First-principles data

1. trigonal AlGaBP3 (No. 156), -0.75% biaxial strain in the (0001) plane: DFT (r2SCAN) out-of-plane strain normal to (0001) 0.294 %
2. tetragonal AlAuNb (No. 107): rSCAN atomic volume 16.6 Å^3/atom
3. tetragonal Al4ZnCu (No. 141): DFT (PBEsol) formation energy from the elements -0.07 eV atom⁻¹
4. Cd4Se3O (Cm): MACE-MPA-0 (machine-learned potential) G_Hill 12.01 GPa, VRH Young's modulus 33.17 GPa, frequency of the highest optical mode at Γ in the computed cell 356.4 cm⁻¹, energy of mixing ΔE_mix (reference states: CdSe and CdO, both in space group P63mc) 73.52 meV/atom, Poisson's ratio (Hill) 0.382, isotropic aggregate V_P 3.349 km/s
5. cubic GaRhRuHf (No. 216), +4.5% biaxial strain in the (001) plane: DFT (r2SCAN) (remark: without LO-TO splitting) top zone-centre optical mode 220 cm⁻¹
6. beta-zinc molybdate: optB86b-vdW atomic volume 11.0 Å^3/atom; vs expt.: ZnMoO4 (P-1): volume = 14.27 Å³/atom (diffraction)
7. trigonal AlGa3P2Sb2 (No. 156), +2% uniaxial strain along [11-20], other dimensions held: PET-OMat-S (machine-learned potential) frequency of the lowest Γ-point optical mode (negative values denote imaginary frequencies) 39.28 cm⁻¹
8. NaBaAgGeSe4 (I-4): DFT (r2SCAN) atomic volume 27.8 Å^3/atom